[r²SCAN] trigonal AlCu2InO4 (P-3m1, No. 164), neutral vacancy on the In sublattice (VIn), 32-atom supercell, elemental reference states (remark: doubtful: it includes the strain energy of another functional's geometry): defect formation energy = 5.9 eV
[r²SCAN+rVV10] monoclinic Mo2SSe3 (C2/m, No. 12) (remark: doubtful: it includes the strain energy of another functional's geometry): enthalpy of formation = -0.8 eV per atom
[GGA-PBE] rhombohedral MgCdZn4O6 (R3, No. 146): enthalpy of formation = -1.6 eV per atom
[GGA-PBE] Al4HfZrC5 (R3m), neutral Al vacancy (site 4 of 4), 33-atom cell, from the pure elements: defect formation energy = 5.6 eV
[AM05] monoclinic GeSi2N4 (P2_1/m, No. 11), neutral vacancy on the N sublattice (VN) (site 2 of 4), supercell of 28 atoms (remark: doubtful): net spin magnetisation per cell = 0.483 Bohr magnetons, largest atomic spin magnetic moment = 0.111 Bohr magnetons
[MACE-MPA-0 (machine-learned potential)] antifluorite Rb2Se: V/N = 46 Å^3/atom; vs measured: volume = 42.97 Å³/atom (diffraction)
[r²SCAN] hcp Ag (P63/mmc), (0001) surface, 11.8 Å film: surface energy γ = 0.9 J/m2; vs measured: Ag (Fm-3m): mean surface energy = 1.13 J/m² (solid-vapor interface)
[GGA-PBEsol] monoclinic LiAsSe2(010) surface (Cc, No. 9), 8.1 Å thick layer: ionization potential (IP) = 5.3 eV
[HSE] tetragonal YScN2(110) surface (P4/mmm, No. 123), 14.2 Å thick layer: CBM depth below vacuum = 2.7 eV
[rSCAN] rhombohedral RuNi (R-3m, No. 166): electronic density of states near the Fermi level (within about 0.4 eV) = 1.332 states/eV per atom
[r²SCAN] rocksalt HfC(001) surface (Fm-3m, No. 225), 11.6 Å thick layer (remark: doubtful: it includes the strain energy of another functional's geometry): surface energy γ = 1.9 J/m2; vs measured: HfC (phase not stated): mean surface energy = 2.13 J/m² (1723 K, multiphase equilibrium)
[DFT-LDA] rhombohedral GaBP2(11-20) surface (R3m, No. 160), 5.2 Å thick layer: work function φ = 5.3 eV
[GGA-PBE] monoclinic PbCd2Zn3Se6 (Cm, No. 8): lattice constant a = 15.38 Å, unit-cell parameter b = 4.217 Å, c-axis lattice parameter = 10.71 Å, ρ = 5.648 g/cm3, nearest-neighbor distance averaged over all atoms = 2.557 Å, lattice angle β of the conventional cell = 111.0 degrees
[HSE06@PBE] monoclinic SiO2 (C2, No. 5), neutral vacancy on the O sublattice (VO) (site 5 of 5), supercell of 24 atoms: calculated widest band gap in the vicinity of the Fermi level = 6.489 eV, calculated E_gap (HOMO-LUMO) = 6.489 eV; vs measured: undoped SiO2 (quartz, P3121): band gap = 9.0 eV (approximate)
[DFT-LDA] bcc Fe(111) surface, 8.2 Å thick layer (remark: doubtful: it includes the strain energy of another functional's geometry): surface energy γ = 3.6 J/m2; vs measured: Fe (α (bcc), Im-3m): mean surface energy = 2.2 J/m²
[GGA-PBE] rhombohedral Mg2CdZn2O5 (R3m, No. 160): lattice constant a = 3.320 Å, c-axis lattice parameter = 41.32 Å
[GGA-PBEsol] B2 MnPd(110) surface (Pm-3m, No. 221), 17.4 Å thick layer (remark: not the ground state): magnetic moment per atom = 2.2 μB/atom
[PET-OMat-S (machine-learned potential)] HfS2 (P63mc), neutral S interstitial, 24-atom cell, Hf-rich (remark: doubtful: it includes the strain energy of another functional's geometry): defect formation energy = 3.9 eV
[AM05] rhombohedral GeTi3O8 (R3m, No. 160) (remark: doubtful: it includes the strain energy of another functional's geometry): enthalpy of formation = -2.7 eV per atom
[GGA-PBE] rhombohedral ZnAl (R-3m, No. 166): electronic density of states near the Fermi level (within about 0.4 eV) = 0.327 states/eV per atom
[PET-OMat-S (machine-learned potential)] tetragonal TiNbRu2 (P4/mmm, No. 123): V/N = 15 Å^3/atom
[r²SCAN+D3(BJ)] hexagonal ZrMoS4 (P-6m2, No. 187), neutral S antisite on the Mo site (SMo), supercell of 54 atoms: average outward movement of the atoms coordinating the defect site = 0.137 Å, maximum host-atom displacement = 0.244 Å
[PBE+D3(BJ)] Bi4O4Br3Cl (I4mm): direction-averaged optical dielectric constant = 6.580, long-wavelength refractive index n∞ averaged over polarisation directions = 2.565, ne − no = -0.357
[HSEsol] trigonal CdZn3O4 (P3m1, No. 156), neutral vacancy on the Cd sublattice (VCd), supercell of 32 atoms: calculated widest band gap in the vicinity of the Fermi level = 0.841 eV, calculated E_gap (HOMO-LUMO) = 0.393 eV, net spin magnetisation per cell = 2 Bohr magnetons, largest atomic spin magnetic moment = 0.555 Bohr magnetons; vs measured: CdZn3O4 (alloy, P63mc): band gap = 2.46 eV (film, near-band-edge luminescence)